| formula | space group | case | functional | remark | result | measured |
|---|---|---|---|---|---|---|
| V2Se5 | I4/mmm | - | PET-MAD-S 1.6 (machine-learned potential) | - | C11 76.47 GPa; C12 92.16 GPa; C13 20.56 GPa; C33 51.45 GPa; C44 11.46 GPa | - |
| Tl2IBr | P4/mmm | - | SevenNet-0 (machine-learned potential) | - | C11 13.12 GPa; C12 15.25 GPa; C13 4.62 GPa; C33 24.00 GPa; C44 -0.93 GPa | - |
| SnPtCoAu | F-43m | - | MACE-MPA-0 (machine-learned potential) | - | C11 108.7 GPa; C12 148.6 GPa; C44 21.43 GPa | - |
| cubic SrHfO3 | Pm-3m | at 12 GPa | GGA-PBE | doubtful | C11 443.9 GPa | - |
| GaZn4AgOs2 | R-3m | - | PET-MAD-S 1.6 (machine-learned potential) | - | C11 236.4 GPa; C12 151.9 GPa; C13 112.5 GPa; C33 273.5 GPa; C44 2.62 GPa | - |
| Sb2FeGaO6 | R3 | - | PET-OMat-S (machine-learned potential) | - | C11 163.4 GPa; C12 77.37 GPa; C13 0.78 GPa; C33 101.1 GPa; C44 6.60 GPa | - |
| GaAlAg2Se4 | I-4 | - | PET-OMAD-S+D3(BJ) (machine-learned potential) | - | C11 80.63 GPa; C12 62.50 GPa; C13 57.28 GPa; C33 70.90 GPa; C44 -16.49 GPa | - |
| NbKSe3 | R3m | - | GGA-PBE | doubtful: the cell is unstable against strain in DFT | C11 67.98 GPa; C12 35.63 GPa; C13 24.29 GPa; C33 54.18 GPa; C44 -5.95 GPa | - |
| CaPb2Sb2 | P-3m1 | - | PET-MAD-S 1.6 (machine-learned potential) | - | C11 45.91 GPa; C12 48.64 GPa; C13 25.26 GPa; C33 48.56 GPa; C44 14.84 GPa | - |
| In4Cu | I4/mmm | - | PET-OMAD-S (machine-learned potential) | - | C11 64.86 GPa; C12 38.02 GPa; C13 41.72 GPa; C33 55.91 GPa; C44 -9.01 GPa | - |
| AuRbTe2 | P63/mmc | - | MACE-MPA-0 (machine-learned potential) | - | C11 31.65 GPa; C12 34.84 GPa; C13 22.55 GPa; C33 55.77 GPa; C44 6.27 GPa | - |
| half-Heusler MnIrSb | F-43m | - | GGA-PBE | - | C11 175.7 GPa; C12 101.3 GPa; C44 45.21 GPa; Voigt-Reuss-Hill Poisson ratio ν_VRH 0.351; aggregate compressional wave velocity VP 4.158 km s⁻¹; S-wave velocity of the polycrystalline material 1.994 km s⁻¹ | - |
| MoLiKN2 | P-4m2 | - | PET-OMat-S (machine-learned potential) | - | C11 102.9 GPa; C12 112.6 GPa; C13 23.57 GPa; C33 83.97 GPa; C44 -0.43 GPa | - |
| GeZnO2 | P3m1 | - | SevenNet-l3i5 (machine-learned potential) | doubtful: it relaxed to a cell whose proportions differ from the given one's by over 8% | C11 132.7 GPa; C12 93.61 GPa; C13 32.15 GPa; C33 65.08 GPa; C44 -8.17 GPa | - |
| Cu3TaTi2 | P3m1 | - | EAM (force field) | - | C11 94.65 GPa; C12 144.1 GPa; C13 54.32 GPa; C33 174.9 GPa; C44 26.57 GPa | - |
| CoWSi4 | P4/mmm | - | SevenNet-0 (machine-learned potential) | - | C11 165.9 GPa; C12 171.3 GPa; C13 181.5 GPa; C33 366.9 GPa; C44 93.65 GPa | - |
| SnNb3 | Pm-3m | - | GGA-PBEsol | doubtful: the cell is unstable against strain in DFT | C11 133.4 GPa; C12 195.0 GPa; C44 92.26 GPa | - |
| InBN2 | P3m1 | - | GGA-PBEsol | doubtful: the cell is unstable against strain in DFT | C11 30.81 GPa; C12 330.3 GPa; C13 110.0 GPa; C33 563.4 GPa; C44 48.99 GPa | - |
| AlTiCo | F-43m | - | SevenNet-l3i5 (machine-learned potential) | - | C11 101.4 GPa; C12 115.1 GPa; C44 -6.88 GPa | - |
| PbNiHf | F-43m | - | GGA-PBEsol | doubtful | C11 240.8 GPa; Voigt-Reuss-Hill Poisson ratio ν_VRH 0.264; aggregate compressional wave velocity VP 4.217 km s⁻¹ | - |
| Rh | Fm-3m | - | GGA-PBEsol | doubtful | C11 473.5 GPa; C12 210.1 GPa; Voigt-Reuss-Hill Poisson ratio ν_VRH 0.253; aggregate compressional wave velocity VP 6.496 km s⁻¹ | C11 = 412.6 GPa (single crystal, 300 K), C12 = 194 GPa (single crystal), Poisson's ratio = 0.26 (polycrystal, 295 K), longitudinal speed of sound = 6190 m/s (fcc, 293 K) |
| fcc Mo | - | - | GGA-PBE | doubtful: the cell is unstable against strain in DFT | C11 116.6 GPa; C12 314.3 GPa; C44 -5.93 GPa | - |
| ZnMgSe2 | R-3m | - | GGA-PBE | doubtful: the cell is unstable against strain in DFT | C11 104.1 GPa; C12 55.35 GPa; C13 37.02 GPa; C33 122.2 GPa; C44 13.54 GPa | - |
| InFe2Tm | Fm-3m | - | GGA-PBEsol | - | C11 123.8 GPa; C12 72.95 GPa; C44 46.91 GPa; Voigt-Reuss-Hill Poisson ratio ν_VRH 0.320; aggregate compressional wave velocity VP 3.709 km s⁻¹; S-wave velocity of the polycrystalline material 1.907 km s⁻¹ | - |
| fcc Fe | Fm-3m | - | r²SCAN | doubtful: the cell is unstable against strain in DFT | C11 89.88 GPa; C12 191.9 GPa; C44 63.22 GPa | C11 = 154 GPa (fcc, 1428 K), C12 = 122 GPa (fcc, 1428 K), C44 = 77 GPa (fcc, 1428 K) |
| FeAgOTe | R3m | - | PET-OMat-S (machine-learned potential) | not the ground state | C11 62.87 GPa; C12 64.50 GPa; C13 16.06 GPa; C33 77.55 GPa; C44 -148.0 GPa | - |
| PbZnSSe | R3m | - | GGA-PBEsol | doubtful: the cell is unstable against strain in DFT | C11 56.32 GPa; C12 35.80 GPa; C13 29.97 GPa; C33 67.36 GPa; C44 -22.57 GPa | - |
| PtIr | Pm-3m | on the lattice of CoPt | MACE-MPA-0 (machine-learned potential) | - | C11 230.9 GPa; C12 569.7 GPa; C44 226.1 GPa | - |
| SnCuIn2 | Fm-3m | on the lattice of Ag2CuSn | GGA-PBEsol | - | C11 160.9 GPa; C12 205.6 GPa; C44 3.21 GPa | - |
| YGaP2 | P3m1 | - | GGA-PBEsol | doubtful: the cell is unstable against strain in DFT | C11 83.30 GPa; C12 38.53 GPa; C13 48.12 GPa; C33 117.0 GPa; C44 -12.02 GPa | - |
| TiGe | F-43m | on the lattice of SnGe | PET-MAD-S 1.6 (machine-learned potential) | - | C11 27.55 GPa; C12 32.82 GPa; C44 -1.57 GPa | - |
| BeSc2P2S | P-6m2 | - | PET-OMat-S (machine-learned potential) | doubtful: the cell is unstable against strain in DFT | C11 88.25 GPa; C12 44.93 GPa; C13 46.73 GPa; C33 187.1 GPa; C44 -19.56 GPa | - |